DFT results

GdY3Cu2O8 (Amm2), -2% uniaxial deformation along [010] | DFT (PBEsol) | total magnetic moment per atom 0.5 μB/atom
Y2MnZrS6 (R3), all spins aligned parallel | LDA+U | total magnetic moment per atom 0.5 μB/atom
cubic perovskite TlNiF3 | sX-LDA (remark: not the ground state) | total magnetic moment per atom 0.4 μB/atom [expt.: TlNiF3 (6H, P63/mmc): saturation moment per atom 0.084 μB (77 K)]
CoAg6 (R-3m) | r2SCAN meta-GGA | total magnetic moment per atom 0.3 μB/atom
L11 PtCo | r2SCAN meta-GGA | total magnetic moment per atom 1.1 μB/atom [expt.: PtCo (P4/mmm): net moment 1.2 μB/atom]
CoInCu4 (Pm) | r2SCAN meta-GGA | total magnetic moment per atom 0.3 μB/atom
L21 NbCo2Al, spiral magnetic structure, 120° turn angle | DFT-LDA | total magnetic moment per atom 0.0 μB/atom [expt.: NbCo2Al (Fm-3m): saturation moment per atom 0.3375 μB]
Co5GaC2 (Immm) | optPBE-vdW | total magnetic moment per atom 0.0 μB/atom
H2Mn2O3 (P-3m1) | MS-B86bl (remark: not the ground state) | total magnetic moment per atom 1.4 μB/atom
MgV2O5 (Cmcm) | B1WC | total magnetic moment per atom 0.2 μB/atom
AlVNb2O8 (Cm), ferromagnetic (010) sheets with alternating magnetization | DFT (PBEsol) | total magnetic moment per atom 0.0 μB/atom
Fe3Co6Ni2Pd4 (Cm), Cm order with 33% unlike pairs | HSE06 hybrid DFT | total magnetic moment per atom 1.6 μB/atom
Mo3Se2S2 (C2/m), in the Bi3Se2S2 lattice | r2SCAN meta-GGA | total magnetic moment per atom 1.4 μB/atom
uranium oxysulphide (P4/nmm) | PBEsol+U | total magnetic moment per atom 0.7 μB/atom
FeTe (P63/mmc) | r2SCAN+SOC | total magnetic moment per atom 1.4 μB/atom
L12 Fe3Pt (Pm-3m), (111) biaxial strain, ε∥ = +1%, ε⊥ = 0 | OFR2 | total magnetic moment per atom 2.2 μB/atom [expt.: unstrained Fe0.75Pt0.25 (Pm-3m): saturation moment per atom 2.15 μB]
TiOsFeAl (F-43m) | r2SCAN meta-GGA | total magnetic moment per atom 0.2 μB/atom
CoAu3 (I4/mmm) | r2SCAN meta-GGA (remark: not the ground state) | total magnetic moment per atom 0.5 μB/atom
MnTiCl6 (R-3), under +1.12% shear between [11-20] and [0001] | DFT (PBEsol) | total magnetic moment per atom 0.6 μB/atom
NiAg (Pmma), ferromagnetic (100) sheets with alternating magnetization | DFT-LDA | total magnetic moment per atom 0.0 μB/atom
Co6Sn5Al (Cmmm), (010) plane strained biaxially by +3.6% | r2SCAN meta-GGA | total magnetic moment per atom 0.5 μB/atom
CuSiF6 (P-31c) | DFT (PBEsol) | total magnetic moment per atom 0.1 μB/atom
NiCo5Ge3 (P63/mcm), at 6 GPa | DFT (PBEsol) | total magnetic moment per atom 0.2 μB/atom
Co3AgCu4 (Cm), under +3.38% shear between [100] and [010] | DFT (PBEsol) | total magnetic moment per atom 0.6 μB/atom